Computed values

PBEsol predicts that BaNb2O6 [C2/m] has a volume of 15.5 Å³/atom. Experimentally, BaNb2O6 (P21/c) has a volume of 13.86 Å³/atom (diffraction).
HSE06 predicts that orthorhombic Co2Ge2LaSi4Y [Amm2, #38] has a volume of 16.5 Å³/atom.
r2SCAN gives orthorhombic Al2BiGa2P2Sb [Pmm2, #25] a volume of 25.1 Å³/atom.
PET-MAD-S 1.6 (machine-learned potential) predicts that zircon-type lutetium orthovanadate (under uniaxial strain of +2.4% in the [001] direction) has a volume of 12.9 Å³/atom. In the lab, unstrained LuVO4 (I41/amd) shows a volume of 12.80 Å³/atom (298 K, diffraction).
optPBE-vdW gives tetragonal CuGa2PtSr [I-4m2, #119] a volume of 20.4 Å³/atom.
PBEsol gives rhombohedral CsInO2 [R3m, #160] a volume of 16.8 Å³/atom.
r2SCAN gives cubic BaH6IrLi [F-43m, #216] a volume of 12.6 Å³/atom.
HSEsol gives tetragonal BInIrNi2 [P4/mmm, #123] a volume of 12.2 Å³/atom.
r²SCAN+D3(BJ)-ATM predicts that tetragonal ordered Cd0.8Zn0.2S0.8Te0.2 [I-4m2, #119] has a volume of 25.5 Å³/atom.
rVV10 gives monoclinic Al3Hf2N4Y [Cm, #8] a volume of 13.4 Å³/atom.
vdW-DF-cx predicts that tetragonal BiIn4Sb3 [I4mm, #107] (under 2 GPa) has a volume of 26.9 Å³/atom.
PBEsol predicts that tetragonal Ge3LaZn [I-4m2, #119] has a volume of 20.6 Å³/atom.
PET-MAD-S 1.6 (machine-learned potential) gives orthorhombic F8MgSrZn2 [Cmmm, #65] (biaxial ε∥ = +2.4%, (001) plane) a volume of 13.4 Å³/atom.
r²SCAN+rVV10 predicts that monoclinic KLaRbTe4Y [P2/m, #10] has a volume of 37.9 Å³/atom.
GFN1-xTB (tight binding) predicts that trigonal Al4As6BIn [P3m1, #156] has a volume of 21.0 Å³/atom.
mBEEF gives tetragonal ordered Mg0.2Hg0.4Zn0.4Se [I-4m2, #119] a volume of 26.2 Å³/atom.
r2SCAN predicts that hexagonal C2Hf4SSi [P-6m2, #187] has a volume of 15.2 Å³/atom.
PBEsol gives orthorhombic ordered Hg0.8Zn0.2S0.8Te0.2 [Imm2, #44] a volume of 25.6 Å³/atom.
r²SCANh+SOC gives tetragonal Au5F8La [I-4m2, #119] a volume of 18.5 Å³/atom.
PET-OMAD-S (machine-learned potential) predicts that orthorhombic Ca2SnTe3 [Immm, #71] (under uniaxial strain of -2% in the [010] direction) has a volume of 30.8 Å³/atom.
r²SCAN+SOC gives K2Sb2STe2Se [P1] a volume of 36.8 Å³/atom.
OFR2 predicts that ScNbGe [P4/nmm] has a volume of 18.7 Å³/atom.
PBEsol+D3 predicts that Ga3AlPAs3 [Pmm2] has a volume of 22.1 Å³/atom.
PET-MAD-S 1.6 (machine-learned potential) predicts that monoclinic ordered AgBS0.5TeSe0.5 [C2, #5] has a volume of 20.7 Å³/atom.
r2SCAN predicts that tetragonal AlScSi [I4/mmm, #139] has a volume of 17.2 Å³/atom.
HSE06 predicts that tetragonal LaNb2Ru3 [P4/mmm, #123] (biaxial ε∥ = +0.8%, (100) plane) has a volume of 18.0 Å³/atom.
r²SCAN+rVV10+SOC predicts that tetragonal Si4Ta3 [I4/mmm, #139] has a volume of 15.0 Å³/atom.
HSE06 predicts that cubic ordered Mg1.5Zn0.5Si [Pn-3m, #224] has a volume of 20.2 Å³/atom.
r2SCAN predicts that trigonal CaIn2Sn2 [P-3m1, #164] has a volume of 29.8 Å³/atom.
HSE06 predicts that orthorhombic C2Hf2In2Ti3V [Fmmm, #69] has a volume of 15.8 Å³/atom.
r2SCAN predicts that Cs2GeCl2I2 [I4/mmm] has a volume of 39.3 Å³/atom.
AM05 predicts that tetragonal AlV3 [P4/mmm, #123] (biaxial ε∥ = -2.4%, (100) plane) has a volume of 13.2 Å³/atom.